Computed values

Experiment gives CaSi2O5 (C2/c) a bulk modulus of 178.2 GPa (titanite structure, A2/a, isothermal, high-pressure phase, K' fixed at 4, high-pressure X-ray diffraction). vdW-DF-cx, Reuss's bound, as under hydrostatic pressure predicts that monoclinic CaSi2O5 has a bulk modulus of 164 GPa. RPBE predicts that MAX-phase Ti2GaN has an elastic constant C33 of 264 GPa, an elastic constant C44 of 113 GPa and an elastic constant C66 of 107 GPa. revPBE predicts that LiIn (space group Fd-3m) has a longitudinal speed of sound of 2.91 km/s, a transverse speed of sound of 1.28 km/s and a Debye temperature of 127 K. r2SCANh gives Cs2KMnF6 (space group Fm-3m) a theoretical band gap of 2.66 eV. Experimentally, LiGaO2 (Pna21) has an optical gap of 5.6 eV (at an unstated temperature, on a sample made by ion exchange). hybrid DFT (HSE06) predicts that LiGaO2 (space group Pna21) (on the r2SCAN structure) has a theoretical least direct gap of 5.09 eV. In experiments on MgCO3 (R-3c), the bulk modulus is 107 GPa (calcite structure, powder, 300 K, high-pressure energy-dispersive XRD). SCAN, Reuss's bound, as under hydrostatic pressure gives magnesite (MgCO3) (space group R-3c) a bulk modulus of 119 GPa. When CaFe4Sb12 (Im-3) is measured, a = 9.162 Å (filled skutterudite). DFT-PBE predicts that CaFe4Sb12 (space group Im-3) has a lattice constant a of 9.200 Å. Experiment gives KTiO(AsO4) (Pna21) an optical gap of 3.15 eV (along c, polarized transmission). DFT (LDA) gives KTiO(AsO4) (space group Pna21) a theoretical band gap of 3.24 eV. BEEF-vdW predicts that Re2P (space group Pnma) has an elastic constant C33 of 496 GPa, an elastic constant C44 of 210 GPa and an elastic constant C66 of 175 GPa. In experiments on PbBiO2Cl (Cmcm), a = 5.627, b = 12.425, c = 5.575 Å (diffraction, on the paper's own axes). vdW-DF-cx predicts that PbBiO2Cl (space group Cmcm) has a lattice constant a of 5.628 Å, a lattice constant b of 12.253 Å and a lattice constant c of 5.585 Å. In the lab, Li2CO3 (C2/c) shows a volume of 9.74 Å³/atom (diffraction). r2SCAN+D3 predicts that zabuyelite (Li2CO3) (space group C2/c) has a volume of 9.4 Å³ per atom. Measurements on SbAs (R3m) find a = 4.066, c = 10.889 Å (single crystal, 295 K, single-crystal X-ray diffraction). vdW-DF3-opt2 gives SbAs (space group R3m) a lattice constant a of 4.086 Å and a lattice constant c of 10.865 Å. As measured, LaGaO3 (Pnma) has a volume of 11.74 Å³/atom (diffraction). LAK predicts that orthorhombic perovskite LaGaO3 has a volume of 12.2 Å³ per atom. PBE0 gives K2PdSe10 (space group Pbam) a formation energy of -0.46 eV per atom. In experiments on CdCr2Se4 (Fd-3m), the bulk modulus is 81 GPa (powder, 300 K, synchrotron XRD in helium). revPBE+D3 gives CdCr2Se4 spinel (remark: D3 may have made this false) a bulk modulus of 78 GPa. Experiment gives Sr(OH)2 (Pnma) a formation enthalpy of -959.4 kJ/mol (298 K). BEEF-vdW, with its ensemble's spread gives Sr(OH)2 (space group Pnma) a formation energy of -1.85 eV per atom. In experiments on InTe (Fm-3m), the volume is 29.22 Å³/atom (diffraction). optB86b-vdW gives InTe-II a volume of 30.2 Å³ per atom. In experiments on TiCo (Pm-3m), the formation enthalpy is -82.6 kJ/mol (298 K, direct synthesis calorimetry). LAK gives B2 TiCo (space group Pm-3m) a formation energy of -0.34 eV per atom. Measurements on BaCuTeF (P4/nmm) find a = 4.43, c = 9.371 Å (cell quoted from ICSD entry 245624). DFT-PBE gives BaCuTeF (space group P4/nmm) a lattice constant a of 4.439 Å and a lattice constant c of 9.516 Å. Experimentally, LuCo3B2 (P6/mmm) has a volume of 10.77 Å³/atom (diffraction). HSEsol gives LuCo3B2 (space group P6/mmm) a volume of 10.3 Å³ per atom. When TmPt2 (Fd-3m) is measured, a = 7.556 Å (MgCu2 type (C15)). DFT (LDA) predicts that cubic Laves phase TmPt2 has a lattice constant a of 7.482 Å. In the lab, PtAs2 (Pa-3) shows a bulk modulus of 220 GPa (high-pressure equation of state). r2SCAN, Reuss's bound at 300 K predicts that sperrylite (PtAs2) has a bulk modulus of 148 GPa. r2SCANh predicts that alpha-BaZn2As2 (space group Pnma) has a formation energy of -0.87 eV per atom. In experiments on Y3Fe5O12 (Ia-3d), the electronic permittivity is 5 (garnet, approximate value). DFT-PBE predicts that yttrium iron garnet (Y3Fe5O12) has an electronic permittivity of 9.36. PBE+U predicts that ErVO4 (space group I41/amd) has a formation energy of -3.20 eV per atom. revPBE+D3 predicts that C15 LaRh2 has a magnetic moment of 0.00 μB per atom. Experiment gives IrSi (Pnma) a volume of 13.99 Å³/atom (diffraction). r2SCAN+D3 predicts that MnP-type IrSi (space group Pnma) has a volume of 13.9 Å³ per atom. DFT-PBEsol predicts that LiBaF3 (space group Pm-3m) has a volume of 12.4 Å³ per atom. Measurements on AgBr (phase not stated) find a smallest direct gap of 4.44 eV (4.2 K, exciton peak plus binding energy, optical absorption). DFT (r2SCAN) gives rock-salt AgBr a theoretical least direct gap of 3.19 eV. Experimentally, CsPbBr3 (Pnma) has a volume of 39.83 Å³/atom (diffraction). DFT (r2SCAN) predicts that orthorhombic CsPbBr3 has a volume of 40.5 Å³ per atom. LAK gives alunite (KAl3(SO4)2(OH)6) an elastic constant C33 of 80.5 GPa, an elastic constant C44 of 49.0 GPa and an elastic constant C66 of 73.0 GPa. In the lab, Ni2TiSn (Fm-3m) shows a = 6.09 Å. rVV10 gives Ni2TiSn (space group Fm-3m) a lattice constant a of 6.152 Å.